DFT results

Crystal; Space group; System; experimental value; Theory; Remark; V/N [Å^3/atom]
Hf2PbSrO6; No. 225; -; -; SevenNet-l3i5 (machine-learned potential); -; 14.3
CuMnCl4; Cmmm; -; -; PBE; doubtful: it relaxed to a cell whose proportions differ from the given one's by over 8%; 22.9
wurtzite GaN; P63mc; -; volume = 11.52 Å³/atom (diffraction); SCAN; -; 11.4
GeSi4C4Sn; Imm2; +1% biaxial strain in the (001) plane; -; PBE; -; 13.3
PdBa2O3; No. 71; -; volume = 17.39 Å³/atom (diffraction); LDA; -; 16.6
TaNbAsP; Imm2; -; -; r2SCAN; -; 16.7
AgIn4AuSn4; C2; -; -; PBEsol; -; 24.4
K2IBr; No. 123; -; -; PBE; -; 36.7
NiMnO2; No. 156; -; -; SevenNet-0 (machine-learned potential); -; 10.4
NbWSe4; P-6m2; -4.5% uniaxial strain along [1-100]; -; rVV10; -; 21.6
HgK2O2; No. 139; biaxial ε∥ = -2%, (110) plane; unstrained HgK2O2 (I4/mmm): volume = 21.42 Å³/atom (diffraction); PBE; -; 21.1
paraelectric LiNbO3; R-3c; -; volume = 10.29 Å³/atom (diffraction); SCAN; -; 10.8
delafossite copper indium oxide; No. 166; -; volume = 13.60 Å³/atom (diffraction); r2SCAN; -; 13.8
Pt2Ge; P63/mmc; -; -; revPBE; -; 16.2
Ru4Ni4Ge3Si5; Pm; -; -; PBEsol; -; 13.0
Ti2ZrPb3O9; No. 99; -; -; PBEsol; -; 13.1